Simulation summary

- Ge2SSeTe2 (P3m1, no. 156), cell parameters taken from Hf2SSeTe2: rMS-RPBEl electronic density of states near the Fermi level (within about 0.2 eV) 0.637 states/eV per atom
- r-BN, external pressure of 3 GPa: GFN1-xTB (tight binding) computed direct band gap 4.085 eV; vs experiment: BN (hexagonal (layered), P63/mmc): smallest direct gap = 6.42 eV (film, 300 K, photocurrent excitation spectroscopy)
- Al6N5As (P31m, no. 157): DFT-r2SCAN (remark: without LO-TO splitting) highest Γ-point phonon frequency 725 1/cm
- MgBe2ZnSe3S (Cm, no. 8): DFT-r2SCAN mass per unit volume 3.937 g cm⁻³, average nearest-neighbor distance ⟨d_NN⟩ 2.266 Å, lattice constant a 7.611 Å, lattice constant b 7.554 Å, unit cell dimension c 5.527 Å, cell angle beta (conventional cell) 90.32 degrees
- In3NPSb (Cm): PET-OMAD-S (machine-learned potential) average volume per atom 24.4 Å^3/atom
- HfTaW4C4 (P2/m): rVV10 electronic density of states near the Fermi level (within about 0.4 eV) 0.420 states/eV per atom
- PdSe2 (Pa-3): DFT-PBEsol lattice constant a 6.152 Å, mass per unit volume 7.542 g cm⁻³, average nearest-neighbor distance ⟨d_NN⟩ 2.489 Å, distance from Se to its farthest first-shell neighbor 2.572 Å; vs experiment: PdSe2 (distorted pyrite-type orthorhombic, Pbca): density = 6.77 g/cm³
- Li3PSe4 (Pmn21, no. 31), external pressure of 6 GPa: M06 computed band-gap energy 3.85 eV